| compound | symmetry | system | theory | result | experiment |
|---|---|---|---|---|---|
| Pt2Cu3 | R-3m | - | r²SCAN | states at Fermi level with spin-orbit coupling 0.37 per eV per atom; cohesive energy with spin-orbit coupling 4.53 eV/atom | - |
| MgAu₂Al₂ | Pmmn, orthorhombic | - | r²SCAN | elastic constant (C44) 53.9 GPa; elastic constant (C55) 49.4 GPa; elastic constant (C66) 26.6 GPa | - |
| AgIn(SO₄)₂ | R3̄, rhombohedral | - | r2SCAN shifted to the HSE06 gap | onset of direct absorption at 1 per μm 5.84 eV; theoretical onset above band gap 0.93 eV; onset of direct absorption at 10 per μm 7.10 eV; direct absorption at 589 nm 0.00 per μm; efficiency of an ideal solar cell 0.5 μm thick by direct absorption 0.0 % | - |
| C28H24N6 | P-1 | - | r2SCAN+rVV10 | volume 9.0 Å³/atom | - |
| BaZr(PO₄)₂ | P3̄m1, trigonal | - | r2SCAN + spin-orbit coupling | r2SCAN gap with the coupling 4.53 eV | - |
| BiReO₄ | Cmcm, orthorhombic | - | r²SCAN | volume 13.3 Å³/atom | volume = 13.20 Å³/atom (diffraction) |
| K2Li2NpS4 | C2/m | 237Np Mössbauer spectrum | r²SCAN | isomer shift against NpAl2 (Np) -3 mm/s | - |
| Cu3SiSe2S2 | C2 | - | r²SCAN | resistivity times mean free path along worst axis 24.0 ×10⁻¹⁶ Ω m² | - |
| LaIrZn | Pnma, orthorhombic | - | r²SCAN | states at the Fermi level 0.46 per eV per atom | - |
| Sr2Rh4PtSn3 | P-4m2 | - | r²SCAN | unscreened plasma energy of free electrons 2.76 eV; least unscreened plasma energy over polarisations 2.69 eV; lowest plasmon 12.74 eV; plasmonic quality −ε1/ε2 at 633 nm 0.21; sunlight absorbed by an opaque piece 42 %; daylight through a 10 nm film 31 % | - |
| Ti₅InSb₂ | I4/mcm, tetragonal | - | r²SCAN | shear modulus 65.5 GPa; Young's modulus 166 GPa; Poisson ratio 0.27; density 6.66 g/cm³; hydrostatic bulk modulus 120 GPa; universal anisotropy index 0.30 | - |
| Rh4Ge3P | Pm | - | r²SCAN | mean Bader charge (Rh) -0.31 e; mean Bader charge (Ge) 0.43 e; mean Bader charge (P) -0.04 e | - |